According to PET-OMAD-S (machine-learned potential), monoclinic C₅HfTa₄ (space group C2/m, #12) (remark: without LO-TO splitting) has a highest zone-center phonon of 674 cm-1.
According to PET-OMat-S (machine-learned potential), monoclinic GeHfNiSi (space group Pm, #6) (+2.4% biaxial strain parallel to (001)) has an energy relative to the unstrained cell of 7.836 meV/atom and a mean in-plane stress, positive in tension of 3.035 GPa.
Experimentally, unstrained LiTaO3 (R3c) has a volume of 10.56 Å³/atom (diffraction). At the PBEsol level, LiNbO3-type lithium metatantalate (+1.5% biaxial strain parallel to (0001)) shows a volume of 11 Å³/atom.
According to CHGNet 0.3.0 (machine-learned potential), orthorhombic MoOS₃W (space group Imm2, #44) (remark: doubtful: the cells may differ in a second way, such as a distortion that only some of them made, so their differences needn't come from the stated change) has an energy relative to the Amm2 order of -3.441 meV/atom.
At the HSE03 level, a sheet of BiTeI (bismuth tellurium iodide) (+2% in-plane biaxial strain) (remark: doubtful) shows an ionization potential of 6.3 eV.
According to PBEsol, Ga2AlPAs2 (space group P3m1) (+1.5% biaxial strain in the (11-20) plane) has an electron effective mass of 0.06 m_e.
According to r2SCAN, cubic PtTi₂V (space group Fm3̄m, #225) (remark: without LO-TO splitting) has a highest zone-center phonon of 249 cm-1.
According to PET-MAD-S 1.6+D3(BJ) (machine-learned potential), WCrS2Se2 (space group P3m1) (-3% biaxial strain in the (0001) plane) has a lowest optical phonon at the zone centre (negative if imaginary) of 21.10 cm⁻¹.